First-principles data

DFT-r2SCAN gives CH3|Si2|Br at +2% strain with 20×10¹² electrons per cm² a Stark shift of Eg of -40 meV, a gate electrode voltage of 3.37 V and a capacitive equivalent thickness of 1.63 nm.
DFT-r2SCAN gives the (101) surface of beta-PtO2 (Pnnm) a surface energy σ of 2.0 J/m².
DFT-r2SCAN predicts that NbSe2Cl2 (C2/m) has a calculated band gap of 1.1 eV.
PET-MAD gives a (100)-oriented DyScNi4 surface (F-43m) an E_ads(N2, molecular) (MLIP energies and geometries) of -1.60 eV and a dissociative adsorption energy of N2 with fragments on neighboring sites, relaxed and evaluated with a machine-learned potential of -1.69 eV.
Our DFT code (PBE) predicts that AlGa3P4 on SiGe at −2% strain, cation first (remark: positive if it keeps its carrier in the second material) has a VBM offset of 1.22 eV and a ΔECB of 0.140 eV.
DFT-PBEsol gives NaSiBO4 (I-4) a formation energy from the elements of -2.6 eV atom⁻¹.
DFT-r2SCAN predicts that Na4Ru(NO2)6·H2O (C2/c) has a mean atomic volume of 12 A^3/atom. When it is measured, the volume is 11.95 Å³/atom (293 K, diffraction).
r2SCAN+rVV10 gives a (001)-oriented CsRh2P2 surface (I4/mmm) an E_vac − EF of 1.6 eV.
DFT-PBEsol predicts that Ca3S2F2 (R-3m) has a formation energy from the elements of -2.9 eV atom⁻¹.
Our DFT code (PBEsol) predicts that In2O3: In2O3 with 3 O removed, in charge state +2, structure 693f3b has an energy relative to the starting structure of -0.27 eV.
r2SCAN+rVV10 gives CrBrCl2 (C2/m) an exfoliation energy normalised by in-plane area of 13.3 meV/Å² and an exfoliation energy per unit area without the van der Waals term of 2.3 meV/Å².
DFT-r2SCAN predicts that the (11-20) surface of Pt5Ga (P63/mcm) has a surface energy σ of 1.4 J/m².
VASP (PBEsol with hybrid band edges) gives GaP with 25% GaAs, doped with 10^17.25 cm⁻³ Be, grown at 600 °C with anion share 0.4 and 10^−1 bar of hydrogen, annealed at 475 °C a log₁₀ of the valence-band hole concentration in cm⁻³ of 17.22, an acceptor energy level of 0.0345 eV, a log10 of the compensating charge concentration in cm⁻³ of 12.08 and a dopant supersaturation of -0.516 eV.
r2SCAN+rVV10 predicts that ScOF (R-3m) has a calculated band gap of 4.9 eV.
DFT-HSE06 predicts that Re3TeSe4 (P-1) has a calculated minimum vertical gap between the valence and conduction bands of 0.54 eV.
DFT-r2SCAN gives Cs2SiSe3 (C2/m) a net magnetic moment μ of 0.0 μB/atom.
DFT-r2SCAN predicts that Be71Al (P-62m) has a D_calc of 1.91 g cm⁻³, an energy above the lowest-energy combination of other phases of 21 meV per atom, a cohesive energy of 3.78 eV atom⁻¹ and an electronic DOS g(EF) of 0.05 per eV per atom.
r2SCAN+rVV10 gives TaNbV2O10 (P21/c) a formation energy from the elements of -2.8 eV atom⁻¹.
r2SCAN+rVV10 gives SrPd2Si2 (I4/mmm) a formation energy from the elements of -0.8 eV atom⁻¹.
DFT-r2SCAN predicts that Ba2Rh3Ga (R-3m) has a formation energy from the elements of -0.4 eV atom⁻¹.
DFT-r2SCAN predicts that EuRu2P2 (I4/mmm) has a net magnetic moment μ of 1.4 μB/atom.
DFT-r2SCAN predicts that a (111)-oriented RbSrPd4 surface (F-43m) (terminated at a different atomic plane) has a surface energy σ of 0.8 J/m².
DFT-r2SCAN gives CdSO4 (Cmcm) a D_calc of 4.39 g cm⁻³, an energy above the lowest-energy combination of other phases of -92 meV per atom and a cohesive energy of 4.10 eV atom⁻¹. When CdSO4 (Pmn21) is measured, the density is 4.691 g/cm³ (given as specific gravity).
RPBE gives a (10-14)-oriented TiTaC2 surface (R-3m) an E_ads(Cl) from RPBE of -0.77 eV, a ΔE_OH* (RPBE) of -0.26 eV and a RPBE ΔΔE_ads (Cl − OH) of -0.51 eV.